Simulation summary

With GFN1-xTB (tight binding), we obtain for a nanosheet of MoS2 a lowest optical phonon at the zone centre (negative if imaginary) of 242.0 cm⁻¹.
Calculations on rock salt VN (using the VO cell parameters) with GGA-PBEsol yield a net magnetic moment of 0.00 μB/atom.
With GGA-PBEsol, we obtain for SbB3O6 (space group C2) a shear modulus (Hill average) of 34.14 GPa, a Young's modulus (Hill average) of 83.68 GPa, a Poisson's ratio (Hill average) of 0.226, a longitudinal speed of sound in a polycrystal of 5.083 km/s and a transverse speed of sound in a polycrystal of 3.025 km/s.
Calculations on Al4SbAs3 (space group P-43m) with r²SCAN yield a mean electron effective mass of 0.20 m_e.
Calculations on SrHfRu2Si2 (space group P4mm) with LDA yield a density of states within about 0.2 eV of the Fermi level of 0.696 states/eV per atom.
With GGA-PBEsol, we obtain for InWO3 (space group Pm-3m) (+0.75% uniaxial strain along [001]) a density of 9.225 g/cm³, a mean distance to the nearest neighbour of 2.145 Å, a shortest distance from In to its first shell of neighbours of 2.796 Å, a longest distance from In to its first shell of neighbours of 2.809 Å and a mean transverse strain of -0.173 %.
Calculations on CoLiF4 (space group P21/c) (-1% [100] uniaxial strain) with r²SCAN (remark: not the ground state) yield a lowest optical phonon at the zone centre (negative if imaginary) of 63.51 cm⁻¹.
With GGA-PBEsol, we obtain for TiAl2PbO6 (space group P4/mmm) (using the PbAl2HfO6 cell parameters) (remark: doubtful) a mean electron effective mass of 1.14 m_e.
Calculations on RuZrBa2O6 (space group Fm-3m) with GGA-PBEsol yield a formation energy of -2.64 eV/atom.
With LDA, we obtain for ordered PbS0.4Se0.6 (space group C2/m) (remark: doubtful: it includes the strain energy of another functional's geometry) a formation energy of -0.54 eV/atom.
Calculations on BaPbZr2O6 (space group Pmm2) with GW (G0W0 from PBE) yield a calculated band gap of 4.63 eV.
Calculations on Ag with GFN1-xTB (tight binding) yield a shear modulus (Hill average) of 21.97 GPa, a Young's modulus (Hill average) of 61.87 GPa, an elastic constant C11 of 130.5 GPa, an elastic constant C12 of 103.2 GPa, an elastic constant C44 of 30.20 GPa and a Poisson's ratio (Hill average) of 0.408. Experiment gives it a shear modulus of 30.3 GPa (fcc), a Young's modulus of 79 GPa (polycrystal, 291 K, worked, static or longitudinal vibrations), a C11 of 124 GPa (fcc, 298 K), a C12 of 93.7 GPa (single crystal, 300 K, adiabatic), a C44 of 46 GPa (single crystal, 300 K) and a Poisson's ratio of 0.369.